Cd8SeS3Te4 [Pm], at 3 GPa by HSE12s → calculated direct band gap 0.965 eV
InAlWO6 [P-31c] by PBE0 → calculated direct band gap 5.054 eV
Zn4CdMgO6 [P3m1] by GW (G0W0 from HSE06) → calculated direct band gap 2.239 eV
Cu2GaScO4 [P-3m1], on the lattice of Cu2GaAlO4 by HSE → calculated direct band gap 3.329 eV
Y6SiC2I6 [C2/m] by HSE06+D3(BJ) → calculated direct band gap 1.160 eV
AgAlS2 [Pna21], +3% uniaxial strain along [001], other dimensions held by HSE → calculated direct band gap 3.147 eV, energy relative to the unstrained structure 6.841 meV/atom, longitudinal stress in uniaxial tension (+) or compression (−) 3.357 GPa; vs measured: AgAlS2 (I-42d): band gap = 3.19 eV (the energy of the direct band-edge exciton, at 300 K, by thermoreflectance spectroscopy, on a single crystal)
Bi2ZnO4 [C2/m] by HSE → calculated direct band gap 3.231 eV
Cd2Ge2Sb3P [C2], constrained to the Zn2Ge2Sb3P lattice by HSE → calculated direct band gap 0.918 eV
NbBiCa2O6 [C2/m], -3% axial strain along [010] at fixed cross-section by DD-r²SCANH → calculated direct band gap 3.474 eV
C4H2N4S4 [C2/c], at 1.5 GPa by DD-RSH-CAM → calculated direct band gap 5.713 eV
Cd2Al2S2Se3 [P-3m1], on the lattice of Mg2Al2S2Se3 by DD-RSH-CAM → calculated direct band gap 2.084 eV
C6HF5O [Cc], -3% axial strain along [100] at fixed cross-section by PBEsol0 → calculated direct band gap 5.005 eV
MgPbSe2 [Pmc2_1] by SCAN0 → calculated direct band gap 3.537 eV, median photon energy hν for optical transitions 6.049 eV
AlY4SiNO8 [P2_1/c] by r²SCANh → calculated direct band gap 5.292 eV
ZnPbTe2 [P3m1] by HSE → calculated direct band gap 1.609 eV
SrBa2I6 [P-62m], +1.6% uniaxial deformation along [11-20] by HSE → calculated direct band gap 3.777 eV, energy relative to the unstrained structure 0.675 meV/atom, longitudinal stress in uniaxial tension (+) or compression (−) 0.314 GPa